Simulation summary

DFT-r2SCAN gives the Ni-Au-Sn compound Ni2AuSn4 (space group R-3m) a volume of 19.7 Å^3/atom.
DFT-r2SCAN gives ScAl2 (space group Cmmm) a volume of 18.0 Å^3/atom.
DFT-r2SCAN predicts that the La-Au-Al compound LaAuAl3 (space group I4mm) has a volume of 20.9 Å^3/atom.
DFT-PBEsol gives barium aluminum selenide (BaAl4Se7) (space group Pc) a volume of 25.9 Å^3/atom. In experiments on it, the volume is 25.32 Å³/atom (93 K, diffraction).